PBEsol run on H₆LaOs (R3̄m), on the lattice of ThOsH6 finished: D(E) averaged from about 0.2 eV below to about 0.2 eV above EF = 0.453 states/eV per atom, spin polarization near the Fermi level = -56.60 %
PBEsol run on ordered SnSe₀.₇₅Te₀.₂₅ (R3̄m), +1.5% biaxial strain in the (0001) plane, other dimensions held finished: min. optical phonon freq. at Γ (imag. as negative) = -30.00 cm^-1
r²SCAN run on BGaP₂ (P3m1), +0.8% biaxial strain in the (10-10) plane finished: unit-cell parameter c = 5.968 angstrom, crystal density = 3.705 g cm⁻³, mean nearest-neighbor separation = 2.088 angstrom, min. P–1NN distance = 1.991 angstrom, maximum distance from P to its first-shell neighbors = 2.358 angstrom, (101̄0) out-of-plane strain = -0.314 %
RPA@r2SCAN run on AgNbO₃ (silver niobate) (P4mm) finished: formation energy per atom = -1.98 eV/atom
MACE-MPA-0 (machine-learned potential) run on CsKIn2O2 (Cm) (remark: without LO-TO splitting) finished: ω_max(Γ) = 318 cm^-1
HSE06 run on CdSSeZn (P3m1), -0.8% biaxial strain in the (0001) plane finished: calculated minimum vertical band gap = 2.180 eV, strain energy = 1.074 meV per atom, mean in-plane normal stress in the tension-positive convention = -0.891 GPa [experiment: Cd0.5Zn0.5S0.5Se0.5 (wurtzite, P63mc): band gap 2.45 eV (film, 300 K, optical transmission)]
HSE06 run on B₂CoNi (Amm2), at 8 GPa finished: D(E) averaged from about 0.2 eV below to about 0.2 eV above EF = 0.312 states/eV per atom, Fermi-surface average of vF = 5.251 10⁵ m/s
r²SCAN run on ordered Si₀.₅Ge₀.₅ (Imm2), at 1.5 GPa finished: unit-cell parameter a = 3.898 angstrom, unit-cell edge length b = 6.731 angstrom, unit-cell parameter c = 6.741 angstrom, crystal density = 3.782 g cm⁻³, mean nearest-neighbor separation = 2.364 angstrom, min. Si–1NN distance = 2.357 angstrom
r²SCAN run on AgCu₅ (P4/mmm), at 10 GPa finished: D(E) averaged from about 0.2 eV below to about 0.2 eV above EF = 0.277 states/eV per atom
PBEsol run on TiZnGa2 (C2/m) finished: D(E) averaged from about 0.4 eV below to about 0.4 eV above EF = 0.306 states/eV per atom
HSE06 run on AgLuPd₂ (P4/mmm) finished: calculated VBM–CBM gap = 0.00 eV
PBEsol run on AsCs₂Mg₄Na₂P₃ (I4mm) (remark: doubtful) finished: mean clamped-ion dielectric constant = 6.876, static refractive index n(0) averaged over directions = 2.622
r2SCAN+D4 run on orthorhombic MgSiN2 (Pna21), +2.25% biaxial strain in the (100) plane finished: atomic volume = 10.8 Å³ per atom
HISS run on AuRh (P6̄m2) finished: net spin moment = 0.69 μB per atom
PBEsol run on Al₃Co₆CrV₂ (Immm) finished: atomic volume = 11.4 Å³ per atom
TM run on Cl₆Cs₂NaRh (Fm3̄m) finished: formation energy per atom = -1.61 eV/atom